Calculated properties

rhombohedral TiVO₃ (R3c); r2SCAN (remark: not the ground state); largest local spin magnetic moment μ_spin 2.294 μB; enthalpy of mixing ΔH_mix from the R-3c end members V₂O₃ and Ti₂O₃ -59.10 meV/atom
Nb4NiP (P4/mcc), neutral O interstitial, 24-atom cell, from the pure elements; r2SCAN; E_form -2.22 eV
HfSTe (P3m1); rVV10; ΔHf -1.21 eV atom⁻¹
Zr5P2S4 (R-3m), neutral Zr vacancy (site 2 of 3), 33-atom cell; r²SCAN+D3(BJ); density of states within about 0.4 eV of the Fermi energy 0.380 states/eV per atom
tetragonal HfTa₂MoC₄ (I-4m2); r2SCAN; ΔHf -0.64 eV atom⁻¹
rhombohedral BaRhPd₂Ga₄ (R-3m); PBEsol; lowest ω_opt(Γ) (< 0 if imaginary) 70.01 cm^-1
tetragonal La₈Ge₅Te (I-4), neutral vacancy on the germanium sublattice (VGe) (site 2 of 2), pure-element reservoirs, 28-atom supercell; r2SCAN; E_form 3.14 eV
palmierite-type Ba₃Nb₂O₈, germanium on the niobium site (GeNb), 1 out of 4; r2SCAN; calculated widest band gap in the vicinity of the Fermi level 5.050 eV; calculated energy of the lowest unoccupied state relative to the highest occupied state 0.000 eV
rhombohedral SrNi₂As₂O₈ (R-3), neutral vacancy on the nickel sublattice (VNi), 52-site supercell; r2SCAN; average nearest-neighbor outward relaxation at the defect site 0.153 Å; max. displacement of host atoms 0.287 Å
tetragonal Ag₃PSe₄ (I-42m), zinc on the silver site (ZnAg) (site 1 of 2), 1 out of 12; r2SCAN; substitutional energy -0.05 eV
tetragonal BaCaCuBiO₅ (P4mm); rev-vdW-DF2+U; density of states within about 0.4 eV of the Fermi energy 0.234 states/eV per atom; spin polarization near the Fermi level -4.55 %; largest local spin magnetic moment μ_spin 0.043 μB
MgHfFe4 (F-43m); optPBE-vdW; density of states within about 0.4 eV of the Fermi energy 0.916 states/eV per atom; spin polarization near the Fermi level -4.27 %; largest local spin magnetic moment μ_spin 1.663 μB
tetragonal Zr₂Rh₂In (P4/mbm); PBEsol (remark: without LO-TO splitting); maximum zone-center phonon frequency (no LO-TO splitting) 229 cm^-1
orthorhombic La₃AlGa₃ (Imm2); PBEsol; density of states within about 0.4 eV of the Fermi energy 0.924 states/eV per atom; Hill shear modulus 24.30 GPa; Young's modulus E in the Hill approximation 63.61 GPa; highest Γ-point phonon frequency of the simulation cell 325.5 cm^-1; enthalpy of mixing ΔH_mix from the Immm end members La₃Ga₄ and La₃Al₄ -12.29 meV/atom; Poisson's ratio (Voigt–Reuss–Hill average) 0.309
orthorhombic BaAu₂P₄ (Fddd); PBEsol; volume 22.1 Å3/atom [expt.: volume = 22.54 Å³/atom (293 K, diffraction)]
KP2BiS6 (P21), neutral Bi vacancy, 40-atom cell; r2SCAN; total spin moment per cell 1 μB; largest local spin magnetic moment μ_spin 0.242 μB
tetragonal MgInSnBi (P4mm), (110) surface, thickness t = 14.6 Å; HSE06; work function φ 3.95 eV
Cd5HgS4Te2 (P1), Cl substituting for S (site 3 of 4), 1 in 16; HSE06; substitutional energy 0.36 eV
monoclinic ordered Zr₀.₂Ti₀.₈ (C2/m); TM; density of states within about 0.4 eV of the Fermi energy 1.548 states/eV per atom
tetragonal BaPd₂Sb₂ (P4/nmm), arsenic on the antimony site (AsSb) (4-fold site), 1 out of 12; PBEsol (remark: doubtful: it relaxed to a cell whose proportions differ from the given one's by over 8%); density of states within about 0.4 eV of the Fermi energy 0.512 states/eV per atom
orthorhombic Ti₂ZnAl₃ (Cmmm); r2SCAN; density of states within about 0.2 eV of the Fermi energy 0.456 states/eV per atom
tetragonal Co₂NiCuAl₄ (P4/mmm), neutral vacancy on the nickel sublattice (VNi), 32-site supercell; BEEF-vdW; density of states within about 0.4 eV of the Fermi energy 0.484 states/eV per atom; spin polarization near the Fermi level -7.68 %; largest local spin magnetic moment μ_spin 0.583 μB
B1 CrN, indium on the chromium site (InCr), 1 out of 16; PBEsol (remark: not the ground state; doubtful); total spin moment per cell 28.99 μB
rhombohedral ScV₂AlO₆ (R3), germanium on the aluminum site (Ge_Al), 1 out of 4; r2SCAN; a 5.062 Å; lattice parameter c 13.73 Å; mean dopant–neighbour distance over the 6 closest atoms 1.914 Å; relative change in mean atomic volume 1.218 %